PBEsol on HSE06 bands with spin–orbit coupling predicts that ordered CdS₀.₅Te₀.₅ in P4̄m2 (uniaxial [100] strain of +3.6%) (remark: doubtful) has a mean mobility of electrons over crystal directions at room temperature of 639.5 cm²/(V s), an electron mobility along the stress direction at room temperature of 636.1 cm²/(V s), an average electron mobility perpendicular to the stress at room temperature of 641.2 cm²/(V s), a hole mobility at room temperature averaged over x, y and z of 77.31 cm²/(V s), a hole mobility along the stress direction at room temperature of 47.25 cm²/(V s) and an average hole mobility perpendicular to the stress at room temperature of 92.34 cm²/(V s).

r²SCAN+SOC gives Fr₂NbSeCl₅ in I4mm (uniaxial [001] strain of +3%) a volume of 33.9 Å^3/atom.

r2SCAN predicts that Ba₂CaB₂Te₂Se₄ in P1̄ has a volume of 30.9 Å^3/atom.

PBEsol gives Cu₂MnZrTe₄ in Fmm2 a ΔH_f of -0.16 eV per atom.

HSE06+BSE predicts that akimotoite (MgSiO3) in R-3 has a n_BSE(589 nm) of 1.774. Experiment gives MgSiO3 (phase not stated) a refractive index of 1.65 (at 589 nm).

r2SCAN gives ZrRhSb in F4̄3m a lattice constant a of 6.297 angstrom, a ρ of 8.405 g/cm^3, an average nearest-neighbor distance of 2.727 angstrom and a mean separation ⟨d⟩ between antimony and its 4 closest neighbors of 2.727 angstrom. In experiments on it, a = 6.261 Å.

PBE0-1/3 predicts that CsGaAsH in P3m1 has a maximum zone-centre vibrational frequency of the computational cell of 1676 1/cm.

PET-MAD-S 1.6+D3(BJ) (machine-learned potential) gives Mg₂TaN₃ in C2/c a lowest zone-center optical phonon frequency (negative if imaginary) of 124.9 1/cm, a directionally averaged lattice thermal conductivity κ_L at room temperature of 25.08 W/mK and an average lattice thermal conductivity of the isotopically pure crystal at room temperature of 25.32 W/mK.

r2SCAN gives TaV₅N₃ in Cm an electronic DOS in a window of about ±0.4 eV centered on the Fermi energy of 0.561 states/eV per atom, a maximum zone-centre vibrational frequency of the computational cell of 692.5 1/cm and an alloy formation enthalpy from the P3̄1m parent compounds Ta₂N and V₂N of 29.07 meV/atom.

r2SCAN predicts that Hf3TaNb2Au2 in I4mm has a volume of 19.0 Å^3/atom.

DSH gives Be₂Zn₂SeS₃ in C2 a calculated E_gap of 4.37 eV.

r²SCAN+SOC predicts that RuPt₃Ni₂ in P3m1 has a net magnetization of 0.40 μB per atom.

r²SCAN+D3(BJ) predicts that InSbSeTe2 in C2/m (on the lattice of BiSbSeTe2) has an average nearest-neighbor distance of 2.844 angstrom and a mean In-site bond distance (CN = 6) of 2.912 angstrom.

PET-OMAD-S (machine-learned potential) predicts that Pb₃CdS₂Se₂ in R3m (uniaxial [112̄0] strain of -1.5%) (remark: without LO-TO splitting) has a highest-frequency Γ mode without LO–TO splitting of 221 1/cm.

HSE06 predicts that LaYPt₂ in Amm2 (+0.8% (001) biaxial strain) has an electronic DOS in a window of about ±0.2 eV centered on the Fermi energy of 0.550 states/eV per atom, a mean Fermi velocity ⟨v_F⟩ of 5.486 10⁵ m/s, an E_strain of 1.178 meV/atom and a mean in-plane stress (negative in compression) of 1.026 GPa.

PBEsol gives Ag4Zn2Ga in Cmmm a lowest zone-center optical phonon frequency (negative if imaginary) of 64.61 1/cm.

PBEsol predicts that KNaMg₂Ge₄O₁₀F₂ in C2/m has a m_e* of 0.44 m0.

r2SCAN predicts that Rb2VCl3F in Immm (remark: not the ground state; doubtful) has a m_e* of 1.01 m0.

PBEsol predicts that Ag₂Hg₂Sc₂TeS₅ in P1 has a B_0 of 55 GPa.

HISS gives Sn2SiS2Se4 in P3m1 (at 1 GPa) a calculated E_gap of 1.06 eV.

mBJ gives zinc blende ZnS in F4̄3m (sheared by +1.5% between the [110] and [001] axes) a calculated E_gap of 3.68 eV. As measured, unstrained ZnS (zinc blende, F-43m) has a band gap of 3.7 eV.

HSE06 gives AcSCl in F4̄3m (-0.5% (111) biaxial strain) a volume of 28.9 Å^3/atom.

PET-MAD-S 1.6 (machine-learned potential) gives CaPt₂Zn₃ in P6/mmm (remark: without LO-TO splitting) a highest-frequency Γ mode without LO–TO splitting of 255 1/cm.

SevenNet-l3i5 (machine-learned potential) gives MgAu2Sn in P4/mmm an elastic modulus C11 of 91.85 GPa, an elastic modulus C12 of 59.81 GPa, an elastic modulus C13 of 75.60 GPa, an elastic modulus C33 of 90.23 GPa and an elastic modulus C44 of 3.22 GPa.